With PET-OMAD-S (machine-learned potential), we obtain for KScO2 (space group R-3m) a C44 of 45.53 GPa, a νH of 0.241, a longitudinal sound velocity vl (polycrystalline) of 7.223 km s⁻¹, a vt (polycrystal) of 4.221 km s⁻¹ and a Debye temperature from elastic constants of 586.3 K.
With AM05, we obtain for elemental lithium (space group Im-3m) a C44 of 10.83 GPa, a polarization-averaged intraband plasma energy of 6.671 eV, a bulk resistivity × MFP, directional mean of 9.499 10⁻¹⁶ Ω m² and a νH of 0.358. In the lab, it shows a C44 of 8.8 GPa (A2, single crystal, 298 K, adiabatic), a plasma energy of 6.4 eV (Drude fit to optical data) and a Poisson's ratio of 0.359 (bcc).